* β-Ta₂N, (0001)-plane biaxial strain: -1.5%: r²SCAN lattice constant a 5.211 Å, lattice constant c 5.002 Å, density 15.92 g/cm³, mean distance to the nearest neighbour 2.137 Å, shortest distance from N to its first shell of neighbours 2.133 Å, longest distance from N to its first shell of neighbours 2.150 Å; vs expt.: unstrained Ta2N (P-31m): a = 5.285, c = 4.919 Å; unstrained Ta2N (hexagonal): density = 15.81 g/cm³